DFT results

PET-MAD-S 1.6 (machine-learned potential) run on MoPt2-type VPt2 in Immm finished: formation energy = -0.59 eV per atom; vs experimental value: formation enthalpy = -111.6 kJ/mol (direct synthesis calorimetry at 1473 K)
hybrid DFT (HSE06) run on B2 HfRu in Pm-3m (remark: doubtful: it includes the strain energy of another functional's geometry) finished: formation energy = -1.06 eV per atom; vs experimental value: formation enthalpy = -183.6 kJ/mol (calorimetry)
DFT (r2SCAN) run on Mg2LiY in P4/mmm, 2:2 superlattice finished: formation energy = -0.07 eV per atom
DFT-PBEsol run on Co6Al5Ge in Cmmm finished: formation energy = -0.54 eV per atom
SOGGA11 run on Co2Al2SiGe in P4/nmm, 2:2 superlattice finished: formation energy = -0.45 eV per atom
rev-vdW-DF2 run on Hf2Zr2S7Te in Cm finished: formation energy = -1.60 eV per atom
PET-MAD-S 1.6 (machine-learned potential) run on La4MgAgPb2 in P4/mmm, 3:3 superlattice (remark: doubtful: it relaxed to a cell whose proportions differ from the given one's by over 8%) finished: formation energy = -0.50 eV per atom
DFT-PBEsol run on NbMo2 in P-3m1 finished: formation energy = -0.09 eV per atom
RPA@r2SCAN run on rutile ruthenium oxide finished: formation energy = -1.04 eV per atom; vs experimental value: formation enthalpy = -72.8 kcal/mol, or -1.05 eV/atom (298 K)
PET-OMat-S (machine-learned potential) run on Ti2MoCu in P4/mmm finished: formation energy = -0.14 eV per atom
hybrid DFT (HSE06) run on Ta3Nb3Zn2 in R32, 1:1 superlattice (remark: doubtful: it includes the strain energy of another functional's geometry) finished: formation energy = 0.05 eV per atom
SevenNet-l3i5 (machine-learned potential) run on TaNb3Co2Ni2 in Cm, 2 + 2 superlattice finished: formation energy = -0.14 eV per atom
DFT (r2SCAN) run on TiRhCu2Ni2 in Imm2, 1:1 superlattice finished: formation energy = -0.23 eV per atom
MACE-MPA-0 (machine-learned potential) run on W2Pt2AlCu in P4mm, 1 + 1 superlattice finished: formation energy = -0.28 eV per atom
DFT-PBEsol run on YLuLa6O2 in Pmma, 2:2 superlattice finished: formation energy = -1.18 eV per atom
DFT-PBEsol run on ZnCd5S2Te4 in P3m1 finished: formation energy = -0.43 eV per atom
MS-B86bl run on Ir2GaGe in P21/c, 2:2 superlattice (remark: doubtful: it includes the strain energy of another functional's geometry) finished: formation energy = -0.31 eV per atom
vdW-DF run on Na2SrCaSb2 in P-4m2, 4:4 superlattice (remark: doubtful: it includes the strain energy of another functional's geometry) finished: formation energy = -0.89 eV per atom
DFT-PBEsol run on Au2Zn3Cu3 in Pmmm, 1 + 1 superlattice finished: formation energy = -0.15 eV per atom
AM05 run on PdNi2 in P-3m1 (remark: doubtful: it includes the strain energy of another functional's geometry) finished: formation energy = 0.08 eV per atom
PET-MAD-S 1.6 (machine-learned potential) run on BaPtSnGe2 in I4mm finished: formation energy = -0.68 eV per atom
DFT (r2SCAN) run on Ta2Si3 in C2/m finished: formation energy = -0.27 eV per atom
r2SCAN+SOC run on Cr3Si-type trimolybdenum silicide finished: formation energy = -0.33 eV per atom; vs experimental value: formation enthalpy = -113 kJ/mol
hybrid DFT (HSE06) run on TaWRh4Ni2 in Cm, 2:2 superlattice finished: formation energy = -0.41 eV per atom
DFT (r2SCAN) run on Sr2AuBi in Fm-3m finished: formation energy = -0.99 eV per atom
DFT (r2SCAN) run on MgHfZrPd in P4mm finished: formation energy = -0.42 eV per atom
BEEF-vdW run on indium orthovanadate-V finished: formation energy = -2.00 eV per atom
DFT-PBEsol run on NbVC2 in Pmmn, 4:4 superlattice finished: formation energy = -0.53 eV per atom
SOGGA11 run on Ca2PdIrIn in Pmmm, 1:1 superlattice (remark: doubtful: it includes the strain energy of another functional's geometry) finished: formation energy = -0.54 eV per atom
hybrid DFT (HSE06) run on Ti2Fe2Ir2AlGa in P-4m2, 2:2 superlattice finished: formation energy = -0.71 eV per atom
DFT-PBEsol run on Sn4S2Se5Te in P3m1 (remark: doubtful: it includes the strain energy of another functional's geometry) finished: formation energy = -0.33 eV per atom
DFT (r2SCAN) run on Ba2Pt2InSnGe4 in P4mm, 2 + 2 superlattice finished: formation energy = -0.67 eV per atom